crystal & symmetry & case & functional & remark & result & expt. \\
\hline
monoclinic GeSi9 & Cm & -2% axial strain in the [010] direction & DFT (PBEsol) & - & maximum first-shell bond length around germanium 2.396 Å; avg. transverse strain εT 0.428 % & - \\
trigonal lithium calcium silicate (Li2CaSiO4) & P3_121 & +1.2% axial strain in the [0001] direction & DFT (PBEsol) & - & avg. transverse strain εT -0.318 % & - \\
triclinic iron tungsten oxide Fe6WO12 & P1 & - & PBE+U & - & formation enthalpy -1.76 eV/atom & - \\
wurtzite GaAs & P63mc & -1.6% uniaxial strain along [1-100] & Tersoff (force field) & - & volume 22.4 Å³/atom & unstrained GaAs (F-43m): volume = 22.59 Å³/atom (diffraction) \\
magnesium zinc chloride Mg2ZnCl6 & - & 2D sheet & PBE+D3(BJ) & - & E_vac − E_VBM 7.87 eV & - \\
trigonal silicon carbide (SiC) & P3m1 & - & r2SCAN meta-GGA & - & density of states within about 0.4 eV of the Fermi energy 0.068 states/eV per atom & - \\
8H-zinc sulfide & - & +1.5% axial strain in the [0001] direction & DFT (PBE) & - & avg. transverse strain εT -0.333 % & - \\
Hf4ZnPbC2 & P-6m2 & - & MACE-MPA-0 (machine-learned potential) & - & elastic constant C44 74.49 GPa & - \\
ZnGePAs & I212121 & -2% uniaxial strain along [010] & DFT (PBE) & - & volume 21.8 Å³/atom & - \\
rhombohedral copper bismuth oxide CuBiO2 & R-3m & lattice parameters set to NaBiO2 values & r2SCAN meta-GGA & doubtful & density of states within about 0.2 eV of the Fermi energy 0.112 states/eV per atom & - \\
rhombohedral cadmium mercury sulfide Cd2Hg5S7 & R3m & - & PET-MAD-S 1.6 (machine-learned potential) & - & elastic constant C44 10.02 GPa; νH 0.400; longitudinal acoustic velocity (polycrystalline average) 3.282 km/s; polycrystalline shear wave velocity 1.342 km/s; ΘD (elastic) 152.8 K & - \\
tetragonal LiZn4PBi2 & P4/mmm & at a pressure of 4.5 GPa & DFT (PBE) & - & volume 24.9 Å³/atom & - \\
Fe2C & Pnnm & spins alternating (001) planes & DFT (PBE) & - & theoretical E_gap 0.00 eV & - \\
1T-platinum diselenide & - & (0001)-plane biaxial strain: -1.2% & vdW-DF-C09 & - & min. optical phonon freq. at Γ (imag. as negative) 166.5 cm^-1 & - \\
trigonal In2PAs & P3m1 & -1.5% axial strain in the [0001] direction & DFT (PBE) & - & theoretical E_gap 0.24 eV & - \\
trigonal SnGeSi2O8 & P3 & - & HSE06@PBE & - & theoretical E_gap 5.34 eV & - \\
BiLuO3 & P3m1 & - & DFT (PBE) & - & theoretical smallest direct gap 1.975 eV & - \\
PdAu & R-3m & -1.5% biaxial strain in the (10-10) plane, other dimensions held & EAM (force field) & - & energy relative to the unstrained structure 8.983 meV atom⁻¹; average in-plane stress (σxx + σyy)/2 (tensile > 0) -6.303 GPa & - \\
monoclinic lithium vanadium gallium oxide Li2V3GaO8 & P2/c & - & PBE+U & - & largest on-site spin moment 1.830 μB & - \\
tetragonal lead niobium hafnium oxide Pb2NbHfO6 & P4/mmm & - & DFT (PBE) & - & density of states within about 0.2 eV of the Fermi energy 0.390 states/eV per atom & - \\
tetragonal Ni-Ga-Al compound Ni2GaAl & P4/mmm & - & DFT (PBE) & - & a-axis lattice constant 4.093 Å; unit-cell parameter c 2.927 Å; density ρ 7.250 g/cm³; mean NN distance 2.516 Å; d_min(Ga–first shell) 2.516 Å; maximum first-shell bond length around gallium 2.516 Å & - \\
orthorhombic AlB3As4 & Pmm2 & - & PBE+D3(BJ) & - & volume 19.3 Å³/atom & - \\
half-Heusler VNiAs & - & - & DFT (PBE) & - & formation enthalpy -0.19 eV/atom & - \\
Zr2Ti4NbN7 & R-3m & +1% biaxial strain in the (0001) plane & DFT (PBE) & - & (0001) out-of-plane strain -0.808 % & - \\
Ba2RuTaO6 & P4/mmm & - & DFT (PBE) & - & magnetization M 0.10 Bohr magnetons per atom & - \\
tetragonal Rb4HCl3 & P4/mmm & (100)-plane biaxial strain: -0.5% & r2SCAN meta-GGA & - & theoretical smallest direct gap 4.007 eV & - \\
trigonal platinum zinc germanide PtZnGe2 & P-3m1 & - & SevenNet-0 (machine-learned potential) & - & formation enthalpy -0.25 eV/atom & - \\
Ag2GeO3 & Cmc21 & - & PBE+D3(BJ) & - & formation enthalpy -0.78 eV/atom & - \\
tetragonal tin hafnium titanium oxide Sn2HfTiO6 & I4mm & - & DFT (PBEsol) & - & formation enthalpy -2.48 eV/atom & - \\
monoclinic yttrium indium nitride YInN2 & P2_1/m & (010)-plane biaxial strain: +3% & HSE06@PBE & - & theoretical E_gap 1.16 eV & - \\
antifluorite rubidium sulfide & Fm-3m & (001)-plane biaxial strain: -2% & GW (G0W0 from LDA) & - & theoretical E_gap 3.56 eV & - \\
silver iodide (AgI) & - & 2D sheet & DFT (PBEsol) & - & formation enthalpy -0.34 eV/atom & - \\